At the GLLB-SC level, gallium monosulfide (GaS) (P6_3mc, no. 186) shows a calculated direct band gap of 2.709 eV. When GaS (P63/mmc) is measured, the smallest direct gap is 2.83 eV (single crystal, 298 K, peak position, possibly excitonic, reflection peak).
According to PW91, ordered In0.5Ga0.5P (P3m1, no. 156) has a calculated direct band gap of 0.648 eV. Measurements on In0.5Ga0.5P (alloy, F-43m) find a band gap of 1.9 eV (298 K, direct, random alloy (disordered Ga/In)).
At the DFT-HSE06 level, cubic aluminum monophosphide shows a calculated direct band gap of 3.997 eV. In the lab, AlP (F-43m) shows a smallest direct gap of 3.6 eV (298 K).
According to DFT (LDA), Al2PCl2Br (P2/m, no. 10) ([001]–[010] shear strain: +3%) (remark: doubtful: the cell may not be fully relaxed) has a calculated direct band gap of 1.770 eV.
According to HSE06@PBE, ordered CdS0.5Se0.5 (P3m1, no. 156) (ε_biax = +1.5% in the (11-20) plane) has a calculated direct band gap of 1.435 eV.
At the DFT-PBE level, tungstic oxide (WO3) (Im-3, no. 204) ([001]–[110] shear strain: +3.6%) shows a calculated direct band gap of 0.592 eV. When unstrained WO3 (P21/c) is measured, the smallest direct gap is 3.5 eV (direct optical gap, photoelectrochemical).
According to GW (G0W0@PBEsol), In2ScAlN4 (Cm, no. 8) has a calculated direct band gap of 2.231 eV.
According to HSE06@PBE, wurtzite ZnS (P63mc) (+2.4% uniaxial strain along [11-20], other dimensions held) has a calculated direct band gap of 3.319 eV. In experiments on unstrained ZnS (2H, P63mc), the band gap is 3.91 eV (2 K, gap at Gamma).
According to PBE0@PBE, Mg2CdPAs (P3m1, no. 156) has a calculated direct band gap of 1.805 eV.
At the r²SCAN+D3(BJ)-ATM level, cesium hexabromoselenate(IV) (Cs2SeBr6) (Fm-3m, no. 225) (ε_biax = +1% in the (001) plane) shows a calculated direct band gap of 2.321 eV.
At the WC level, a sheet of CdHgBr4 (+3.2% uniaxial strain in its plane, at right angles to a shortest lattice vector, other dimensions held) shows a calculated direct band gap of 2.063 eV.
According to HSE06@PBE, K2TaBiO6 (Fm-3m, no. 225) has a calculated direct band gap of 2.454 eV.
At the GW (G0W0@PBE) level, wurtzite GaN (P63mc) shows a calculated direct band gap of 3.124 eV. Experiment gives it a band gap of 3.34 eV.
At the rev-vdW-DF2 level, h-BN (P63/mmc) (+2% uniaxial strain along [11-20], other dimensions held) shows a calculated direct band gap of 3.480 eV. In the lab, BN (hexagonal (layered), P63/mmc) shows a smallest direct gap of 6.42 eV (film, 300 K, photocurrent excitation spectroscopy).
At the PBE+D3(BJ) level, InGaPAs (Pmm2, no. 25) (ε_biax = -1% in the (100) plane) shows a calculated direct band gap of 0.491 eV.
At the DFT-PBE level, wurtzite CdS (P63mc) shows a calculated direct band gap of 1.105 eV. When CdS (P63mc) is measured, the band gap is 2.42 eV (wurtzite, at Γ).
At the PBE0@PBE level, tungsten dioxydichloride (WO2Cl2) (Pmc2_1, no. 26) (-3% strain applied along the [100] axis) shows a calculated direct band gap of 4.002 eV. Experimentally, unstrained WO2Cl2 (Cc) has a band gap of 2.8 eV (UV-vis diffuse reflectance).
At the DFT-PBEsol level, SnCSi2O8 (P3, no. 143) shows a calculated direct band gap of 2.636 eV.
At the PBE0@PBE level, Li2HgI4 (I-4, no. 82) shows a calculated direct band gap of 3.772 eV.
According to DFT-HSE06, ScTaO4 (P-4m2) has a calculated direct band gap of 4.481 eV.
According to HSE06@PBE, GaB2N3 (R32, no. 155) has a calculated direct band gap of 2.040 eV.
At the DFT-r2SCAN level, corundum-type gallia ((0001) in-plane biaxial strain of +2.4%, no out-of-plane cell relaxation) shows a calculated direct band gap of 3.161 eV. In the lab, unstrained Ga2O3 (α (corundum), R-3c) shows a smallest direct gap of 5.3 eV.
At the DFT-r2SCAN level, RuIn3 (P4_2/mnm, no. 136) shows a calculated direct band gap of 0.775 eV.
At the DFT-PBE level, Na3Ag2Cl5 (C2/m, no. 12) (+0.75% strain applied along the [001] axis) shows a calculated direct band gap of 2.683 eV.
At the PBEsol0 level, ordered PbSe0.75Te0.25 (C2/m, no. 12) (ε_biax = +1.5% in the (100) plane) shows a calculated direct band gap of 1.338 eV.
At the GW (G0W0@PBE) level, ordered Cd0.5Zn0.5S (P3m1, no. 156) (ε_biax = +1% in the (0001) plane) shows a calculated direct band gap of 2.287 eV.
At the HSE06@PBE level, a nanosheet of molybdenum(IV) telluride (MoTe2) shows a calculated direct band gap of 1.696 eV.
At the HSE06@PBE level, GaAlSb2 (Pmc21) shows a calculated direct band gap of 0.952 eV.
According to GW (G0W0@PBE), cubic caesium lead chloride (Pm-3m, no. 221) (ε_biax = -1.6% in the (111) plane) has a calculated direct band gap of 3.088 eV.
At the optB88-vdW level, 2H-tungsten(IV) selenide shows a calculated direct band gap of 1.433 eV. In the lab, WSe2 (P63/mmc) shows a smallest direct gap of 1.69 eV (0 K, reflectance of the A exciton).
According to GW (G0W0@PBE), HfZrN2F2 (P-4m2, no. 115) (uniaxial [110] strain of +3%, laterally clamped) has a calculated direct band gap of 4.651 eV.
According to r²SCANh, lead(II) tellurite (PbTeO3) (P2_1/m, no. 11) has a calculated direct band gap of 3.191 eV.